Simulation summary

ilmenite-type NiO3Ti (under uniaxial strain of +4.5% in the [1-100] direction) was studied in DFT (PBEsol) (remark: not the ground state), where its volume equals 9.9 A^3/atom. In the lab, unstrained NiO3Ti (R-3) shows a volume of 10.08 Å³/atom (diffraction).
BaBiCa2P (#99) was studied in r2SCAN meta-GGA, where its volume equals 38.8 A^3/atom.
Within DFT (PBEsol), AgF5ORb2Zr (#107) is found to have a volume of 18.1 A^3/atom.
Within PET-MAD-S 1.6 (machine-learned potential), 211 MAX phase AlCTa2 (-2% (11-20) biaxial strain) is found to have a volume of 13.9 A^3/atom.
N2Zr3 (#166) (1.5 GPa) was studied in vdW-DF-cx, where its volume equals 14.2 A^3/atom.
InPdSn (#216) was studied in DFT (PBEsol), where its volume equals 21.8 A^3/atom.
BRh (#139) was studied in r2SCAN meta-GGA, where its volume equals 11.9 A^3/atom.
Within r2SCAN meta-GGA, AuInSn (#131) is found to have a volume of 24.4 A^3/atom.
CSnTiZr (#186) was studied in MACE-MPA-0 (machine-learned potential), where its volume equals 16.5 A^3/atom.
Ba3O9W2 (#166) was studied in MACE-MPA-0+D3(BJ) (machine-learned potential), where its volume equals 14.6 A^3/atom. As measured, Ba3O9W2 (R-3c) has a volume of 14.80 Å³/atom (diffraction).
LaPtSi (#109) was studied in r2SCAN meta-GGA, where its volume equals 22.2 A^3/atom.
Ca6O2Se3 (#12) (+1% (001) biaxial strain) was studied in r2SCANh, where its volume equals 23.0 A^3/atom.
Cu2In (#63) was studied in DFT-LDA, where its volume equals 14.2 A^3/atom.
Within r2SCAN meta-GGA, Cu2CdGeTe4 (I-42m) (at 2 GPa) is found to have a volume of 27.7 A^3/atom.
As2BaMg2O8 (#148) (3 GPa) was studied in r2SCAN+D4, where its volume equals 12.2 A^3/atom.
Al3CoPt2 (#123) was studied in HSE06 hybrid DFT, where its volume equals 13.3 A^3/atom.
Within r2SCAN+D3(BJ), Au2Cl6SnSr (#148) is found to have a volume of 28.3 A^3/atom.
Within PET-OMAD-S+D3(BJ) (machine-learned potential), Br4GaI2MgTl (#5) is found to have a volume of 31.3 A^3/atom.
SSe3TaW (#6) (+1.5% (001) biaxial strain) was studied in HSE06+D3(BJ), where its volume equals 19.4 A^3/atom.
F6HfMg (#225) was studied in DFT-LDA, where its volume equals 15.1 A^3/atom.
Co2MgMn (#123) (-0.75% (001) biaxial strain) was studied in PET-OMat-S (machine-learned potential), where its volume equals 12.5 A^3/atom.
Within DFT-LDA, ordered Al0.5In0.5AgO2 (#164) is found to have a volume of 12.5 A^3/atom.
LaP2Pd2Sr (#164) was studied in PET-MAD-S 1.6 (machine-learned potential), where its volume equals 21.5 A^3/atom.
Within r2SCAN+rVV10, BeZnSeTe (R3m) is found to have a volume of 22.6 A^3/atom.